[DFT-r2SCAN] Lu3ScB8 in P6/mmm, +2% equibiaxial strain in (11-20): c-axis length = 3.724 Å, volumetric mass density = 8.078 g/cm^3, avg. NN distance r_NN = 2.103 Å, shortest B nearest-neighbour distance = 1.829 Å, maximum distance from B to its first-shell neighbors = 1.928 Å, strain component in the direction normal to (11-20) = -0.450 %
[DFT-r2SCAN] GaAl5Sb6 in Pmm2: V/N = 29.4 Å3/atom
[GLLB-SC] KSrCO3F in P-6m2, (0001) biaxial strain, ε_∥ = -3%, ε_⊥ = 0: computed E_g (direct) = 8.842 eV [lab value: unstrained KSrCO3F (P-6m2): optical gap 6.36 eV (single crystal, UV transmission cut-off wavelength)]
[AM05] B20 NiSi, under uniaxial strain of +2.4% in the [111] direction, other dimensions fixed: computed band gap = 0.00 eV [lab value: unstrained NiSi (Pnma): band gap 0 eV (a metal, no gap)]
[vdW-DF3-opt2] majindeite (Mg2Mo3O8) (remark: doubtful: the cells may differ in a second way, such as a distortion that only some of them made, so their differences needn't come from the stated change): computed band gap = 0.85 eV
[sX-LDA] B3PAsSb in Imm2: computed band gap = 0.88 eV
[DFT-HSE06] AlSb in F-43m, ε_[110] = +2%, uniaxial: computed E_g (direct) = 2.102 eV, E(ε) − E(0) = 3.037 meV per atom, axial stress under uniaxial loading (tensile positive) = 1.667 GPa [lab value: unstrained AlSb (F-43m): smallest direct gap 2.22 eV (300 K, optical)]
[HLE17] SrSnTe2 in R-3m: m_e* = 0.27 m_0
[optB88-vdW] TaNbB4 in Pmma, 2 + 2 superlattice (remark: doubtful: it includes the strain energy of another functional's geometry): formation energy = -0.65 eV/atom
[DFT-PBEsol] ordered Mg0.2Cd0.8Te0.4Se0.6 in P1: hole effective mass m_h* harmonically averaged over directions = 0.210 m_0
[DFT-PBEsol] Tl3TeBr in C2/m, +1.5% equibiaxial strain in (100): computed E_g (direct) = 0.505 eV
[mBJ] Ba2LaVO6 in Fm-3m: computed band gap = 2.47 eV
[DFT-HSE06] Sc3NiAl3Si2 in P-62m: near-Fermi-level density of states (DOS, window half-width ≈ 0.2 eV) = 0.331 states/eV per atom
[DFT-PBEsol] CdB2PbO6 in R-3: V/N = 11.3 Å3/atom
[DFT-HSE06] GaBNSb in Cm: near-Fermi-level density of states (DOS, window half-width ≈ 0.4 eV) = 0.080 states/eV per atom
[PBEsol+D3(BJ)] RbHgBiCl6 in P312 (remark: doubtful: it includes the strain energy of another functional's geometry): formation energy = -1.19 eV/atom